Computed values

Calculations on CaGaSiH [P3m1] (+3% biaxial strain in the (0001) plane) with DFT-HSE06 yield a calculated energy band gap of 0.50 eV. With DFT-PBE, we obtain for tetragonal RuSe₂ [P4₂/mnm] a calculated energy band gap of 0.00 eV. Measurements on RuSe2 (pyrite, Pa-3) find an optical gap of 1.0 eV (polycrystal). With rSCAN, we obtain for cubic CdLiP [F-43m] (cell parameters taken from LiZnP) a calculated energy band gap of 1.39 eV. Measurements on unstrained CdLiP (half-Heusler, F-43m) find a band gap of 1.3 eV. Calculations on BN [F-43m] (+3% biaxial strain in the (110) plane) with GW (G0W0@PBE) yield a calculated energy band gap of 5.73 eV. When unstrained BN (cubic, F-43m) is measured, the band gap is 6.2 eV (indirect). Calculations on tetragonal InScGa₂N₄ [P4mm] with HSEsol yield a calculated energy band gap of 1.82 eV. Calculations on trigonal AlBNP [P3m1] ([11-20] axis strained uniaxially by -1%) with HSE06@PBE yield a calculated energy band gap of 1.92 eV. Calculations on AlB2N3 [I-4m2] with DFT-r2SCAN yield a calculated energy band gap of 3.83 eV. With HSE06@PBE, we obtain for MgZn2Se3 [I-4m2] a calculated energy band gap of 2.67 eV. Calculations on trigonal Ta₂PbO₆ [P-31m] with WC yield a calculated energy band gap of 2.61 eV. With PBE0, we obtain for zincblende BP [F-43m] ([111] axis strained uniaxially by +1.2%) a calculated energy band gap of 2.80 eV. Experimentally, unstrained BP (zinc blende, F-43m) has a band gap of 2.0 eV. Calculations on orthorhombic SrSi [Cmcm] with PBE+D3(BJ) yield a calculated energy band gap of 0.00 eV. With HSE06@PBE, we obtain for sphalerite ZnSe (+2% biaxial strain in (001), no Poisson relaxation) a calculated energy band gap of 2.15 eV. Experimentally, ZnSe (F-43m) has a band gap of 2.7 eV (p-type). Calculations on 3C-SiC [F-43m] (+4.5% biaxial strain in the (110) plane) with HSE06@PBE yield a calculated energy band gap of 1.94 eV. Measurements on unstrained SiC (3C, F-43m) find a band gap of 2.2 eV (bulk). Calculations on YTlTe2 [R-3m] with DFT-r2SCAN yield a calculated energy band gap of 0.60 eV. Calculations on PbMgSe2 [R-3m] with HSE06@PBE yield a calculated energy band gap of 1.15 eV. With WC, we obtain for tetragonal Hg₂Pt [P4/mmm] a calculated energy band gap of 0.00 eV. Calculations on trigonal AlInP₂ [P3m1] with GW (G0W0@PBE) yield a calculated energy band gap of 2.15 eV. As measured, In0.5Al0.5P (zincblende random alloy, F-43m) has a smallest direct gap of 2.6 eV (film, low-temperature optical absorption). Calculations on xenotime YPO4 [I41/amd] with DFT-PBEsol yield a calculated energy band gap of 5.96 eV. In experiments on it, the optical gap is 8.55 eV (powder, 7 K, exciton peak in VUV luminescence excitation spectrum). With DFT (LDA), we obtain for cubic HfC [Fm-3m] (cell parameters taken from NbC) a calculated energy band gap of 0.00 eV. With optB88-vdW, we obtain for cubic Zn₃MgS₄ [P-43m] a calculated energy band gap of 2.33 eV. Measurements on Zn0.75Mg0.25S (alloy, P63mc) find a band gap of 3.95 eV (film, 300 K, optical transmission). Calculations on trigonal In₃Pd₂ [P-3m1] with DFT-r2SCAN yield a calculated energy band gap of 0.00 eV. With HSE06@PBE, we obtain for layered α-AlLiO₂ ((11-20) in-plane biaxial strain of +0.8%) a calculated energy band gap of 8.15 eV. Calculations on 2H-AlN ((0001) in-plane biaxial strain of -1%) with HSE06@PBE yield a calculated energy band gap of 5.77 eV. In experiments on unstrained AlN (wurtzite, P63mc), the band gap is 6.2 eV (300 K, direct). Calculations on cubic Zn₂Nb [Fd-3m] with DFT-r2SCAN yield a calculated energy band gap of 0.00 eV. Calculations on zincblende ZnO ([111] axis strained uniaxially by -1.5%) with PBE0 yield a calculated energy band gap of 3.07 eV. Experiment gives unstrained ZnO (zinc blende, F-43m) a band gap of 3.27 eV. With GW (G0W0@PBE), we obtain for strontiofluorite (SrF₂) a calculated energy band gap of 10.20 eV. With DFT-PBE, we obtain for α-Hf (under 4.5 GPa) a calculated energy band gap of 0.00 eV. In the lab, Hf (P63/mmc) at ambient pressure shows a band gap of 0 eV (a metal, no gap). With HSE03, we obtain for GeSiO4 [I-4] a calculated energy band gap of 6.40 eV. Calculations on tetragonal GaSc₂C₂ [I4/mmm] with r2SCAN+rVV10 yield a calculated energy band gap of 0.00 eV. Calculations on rorisite (CaFCl) ((001) in-plane biaxial strain of -3%) with HSE06@PBE yield a calculated energy band gap of 7.34 eV. With B3LYP, we obtain for tetragonal AlScN₂ [P4/mmm] ([110] axis strained uniaxially by +2.4%) a calculated energy band gap of 2.30 eV. Calculations on TiO [P-6m2] with r2SCAN+rVV10 yield a calculated energy band gap of 0.00 eV.